DFT results

At the r²SCAN level, CdIn2GeAs4 (I-42m) shows a cell volume per atom of 27 Å³/atom.
At the r²SCAN level, SrCa5O6 (C2/m) shows a cell volume per atom of 14 Å³/atom.
According to r²SCAN, YMg32Rh31Si32 (Cm) has a cell volume per atom of 16 Å³/atom.
According to r²SCAN, Hf7Cu10 (Cmce) has a cell volume per atom of 16 Å³/atom.
At the r2SCANh level, Y27CN26 (Fm-3m) shows a cell volume per atom of 15 Å³/atom.
At the r²SCAN level, Bi3PtGe6O18 (P1) shows a cell volume per atom of 15 Å³/atom.
At the r²SCAN level, niobium indium carbide MAX phase shows a cell volume per atom of 16 Å³/atom.
At the r2SCAN+rVV10 level, Sc2SnS (R-3m) shows a cell volume per atom of 21 Å³/atom.
According to r²SCAN, Zr2Au3 (P4/nmm) has a cell volume per atom of 19 Å³/atom.
According to r²SCAN, SnTe5 (P2/m) has a cell volume per atom of 33 Å³/atom.
At the r²SCAN level, BaWN3 (P21/c) shows a cell volume per atom of 17 Å³/atom.
At the r²SCAN level, DyPdTl (P-62m) shows a cell volume per atom of 22 Å³/atom. Experimentally, it has a volume of 21.39 Å³/atom (diffraction).
According to r²SCAN, Sc39N34 (P-3m1) has a cell volume per atom of 12 Å³/atom.
At the rev-vdW-DF2 level, InTe2Se (P2_1/m) shows a cell volume per atom of 30 Å³/atom.
According to r2SCANh, rock-salt MgS (Fm-3m) has a cell volume per atom of 18 Å³/atom. As measured, it has a volume of 17.61 Å³/atom (diffraction).
According to r²SCAN, Mg3AuGa3 (C2/m) has a cell volume per atom of 19 Å³/atom.
At the r²SCAN level, BaMgO2 (P3121) shows a cell volume per atom of 17 Å³/atom.
According to r2SCAN+rVV10, Sc2IrAg (Fm-3m) has a cell volume per atom of 18 Å³/atom.
According to r²SCAN, Sc8CoZn2 (C2/m) has a cell volume per atom of 21 Å³/atom.
At the r2SCANh level, RhAl15Bi8As8 (C2) shows a cell volume per atom of 27 Å³/atom.
At the r2SCANh level, Zn12SnSi5O24 (P1) shows a cell volume per atom of 13 Å³/atom.
According to HSE06+D3, AgCdGaTe3 (Cm) has a cell volume per atom of 31 Å³/atom.
At the r²SCAN level, Er2WO6 (P2/c) shows a cell volume per atom of 12 Å³/atom.
According to r2SCANh, NdGaSb2 (I-42d) has a cell volume per atom of 27 Å³/atom.
At the r2SCAN+U level, BaEr2CoO5 (Immm) shows a cell volume per atom of 14 Å³/atom. Experimentally, BaEr2CoO5 (Immm) has a volume of 13.67 Å³/atom (diffraction).
According to B3LYP, ZnInPS (R3m) has a cell volume per atom of 24 Å³/atom.
According to r²SCAN, Li9BaPd3 (C2/m) has a cell volume per atom of 18 Å³/atom.
At the r²SCAN level, TcFe4Al (P-1) shows a cell volume per atom of 12 Å³/atom.
At the r2SCAN+rVV10 level, zincite (zinc oxide) shows a cell volume per atom of 12 Å³/atom. Experiment gives it a volume of 11.90 Å³/atom (293 K, diffraction).
According to r²SCAN, SrBePF (P4/nmm) has a cell volume per atom of 16 Å³/atom.
According to B3LYP, InGa3Al8P12 (P1) has a cell volume per atom of 21 Å³/atom.
At the r2SCAN+rVV10 level, LiBaP (P6_3/mmc) shows a cell volume per atom of 25 Å³/atom.